With r²SCAN, we obtain for Sr₂AgGa₄Ge₃ (No. 21) a lattice constant a of 6.462 Å, a lattice constant b of 6.546 Å and a lattice constant c of 10.28 Å.
With HSE06, we obtain for trirutile MgBi₂O₆ a lattice constant a of 4.831 Å and a lattice constant c of 9.682 Å. Experimentally, it has a = 4.826, c = 9.719 Å (powder).
With HSEsol, we obtain for a (100) slab of ThIrSi₃ (No. 107) (6.4 Å thick layer) (remark: doubtful: it includes the strain energy of another functional's geometry) a surface energy of 1.64 J/m2.
Calculations on CoNi₆Cu (No. 123) with PBEsol+DMFT yield a largest lasting moment of a d shell in the paramagnet of 1.319 μB and a largest instantaneous moment of a d shell of 1.760 μB.
Calculations on Al₄Ga₂AsP₅ (No. 1) with r²SCAN yield a mean distance from Al to its 4 nearest neighbours of 2.383 Å.
With r²SCAN, we obtain for a (100) slab of W₇Mo₅ (No. 12) (6.7 Å thick layer) a work function of 4.80 eV.
With PBEsol, we obtain for IrNiCu₄ (No. 123) a lowest optical phonon at the zone centre (negative if imaginary) of 79.23 cm⁻¹.
Calculations on a (100) slab of AgTlI₂ (No. 140) (4.1 Å thick layer) with r²SCAN yield a surface energy of 0.15 J/m2.